SevenNet-l3i5 (machine-learned potential) gives potassium niobium oxide [P4mm] (-1% strain applied along the [001] axis) (remark: without LO-TO splitting) a highest zone-center phonon frequency of 611 cm-1. In experiments on unstrained KNbO3 (orthorhombic perovskite, Amm2), the highest zone-centre phonon is 602 cm⁻¹ (ceramic, 300 K, Raman scattering).